Q: What does LDA give for CaCu2Ga3 [P6/mmm, no. 191]?
A: The heat of formation is -0.3 eV per atom.

Task: estimate the HSE03 result for ZrTi2ZnIn2 [I4/mmm, no. 139].
Answer: electronic DOS in a window of about ±0.4 eV centered on the Fermi energy 0.677 states/eV per atom and formation energy referenced to the P4/mmm phases of Zr3ZnIn2 and Ti3ZnIn2 8.593 meV per atom

Q: What does SevenNet-l3i5 (machine-learned potential) give for RbCO3 [R-3c]?
A: The heat of formation is -1.5 eV per atom.

Task: estimate the HSE06 result for Ti3Mo3Ge2Si [P-62m] (-1% uniaxial strain along [0001]).
Answer: electronic DOS in a window of about ±0.2 eV centered on the Fermi energy 0.507 states/eV per atom, energy relative to the unstrained structure 1.178 meV per atom and axial stress under uniaxial loading (tensile positive) -2.466 GPa

Task: estimate the LDA result for Fe2AuC [C2/m, no. 12].
Answer: calculated band-gap energy 0.0 eV

Q: What does PBEsol give for WO2 [Fm-3m] (at 10 GPa)?
A: The C44 is 85.23 GPa and the νH is 0.458.

Task: estimate the rMS-RPBEl result for Hf2VCN2 [Imm2, no. 44] (keeping the Hf2TiCN2 lattice).
Answer: calculated band-gap energy 0.0 eV

Q: What does AM05 give for Li2YAlSeS3 [Pm, no. 6]?
A: The mh* (harmonic average over directions) is 0.465 mₑ.

Task: estimate the HSE06 result for Ba2Zn3Ag [R-3m] (remark: doubtful: it includes the strain energy of another functional's geometry).
Answer: heat of formation -0.1 eV per atom

Q: What does DD-RSH-CAM give for SrCdOSe [P63mc]?
A: The calculated smallest direct gap is 3.205 eV.

Task: estimate the PBEsol result for AgMnO2 [P2/c, no. 13].
Answer: net magnetization 0.0 μB per atom

Task: estimate the HSE06+D3(BJ) result for AlTe [R-3m, no. 166] (biaxially strained by -1.5% in the (0001) plane).
Answer: calculated smallest direct gap 2.656 eV

Q: What does LDA give for VTl2F4 [I4/mmm, no. 139]?
A: The net magnetization is 0.4 μB per atom.

Q: What does r2SCAN+rVV10 give for AlB2-type VB2 [P6/mmm]?
A: The calculated band-gap energy is 0.0 eV.
Experimentally, VB2 (P6/mmm) has a band gap of 0 eV (a metal, no gap).

Task: estimate the N12 result for InGaAsSb [Pmm2].
Answer: average volume per atom 28 Å^3/atom

Q: What does PBEsol give for Lu4C3 [I-43d] (on the lattice of Sc4C3)?
A: The lowest zone-centre optic mode frequency (negative when imaginary) is 89.95 1/cm.

Q: What does r2SCAN give for Tl2LiYI6 [Fm-3m, no. 225] (remark: without LO-TO splitting)?
A: The top zone-centre optical mode is 210 1/cm.

Task: estimate the r2SCAN result for K2SnGeTe4 [Fmm2, no. 42] (remark: without LO-TO splitting).
Answer: top zone-centre optical mode 227 1/cm

Task: estimate the r2SCAN result for Sc2Te [I4/mmm, no. 139] (biaxially strained by +3% in the (001) plane).
Answer: electronic DOS in a window of about ±0.2 eV centered on the Fermi energy 1.037 states/eV per atom, energy relative to the unstrained structure 14.93 meV per atom and average in-plane normal stress (+ tensile, − compressive) 3.203 GPa

Q: What does PET-OMAD-S (machine-learned potential) give for Ga2AlBSb4 [P-42m, no. 111]?
A: The bulk modulus K is 58 GPa.

Task: estimate the PBEsol result for MgCdTe2 [R3m, no. 160].
Answer: heat of formation -0.6 eV per atom

Q: What does HSE06 give for 3R-AgInO2 (-3% strain along the [11-20] axis, no transverse cell relaxation)?
A: The calculated band-gap energy is 1.6 eV.
Experimentally, unstrained AgInO2 (3-layer polytype, R-3m) has a band gap of 2.1 eV (powder, diffuse reflectance).

Q: What does r2SCAN give for Zn3PtSn8 [Pm-3m, no. 221] (remark: without LO-TO splitting)?
A: The top zone-centre optical mode is 148 1/cm.

Task: estimate the PBEsol result for SrAgSi3 [I4mm, no. 107] (biaxially strained by +1.2% in the (110) plane).
Answer: electronic DOS in a window of about ±0.2 eV centered on the Fermi energy 0.234 states/eV per atom, energy relative to the unstrained structure 2.090 meV per atom and average in-plane normal stress (+ tensile, − compressive) 1.464 GPa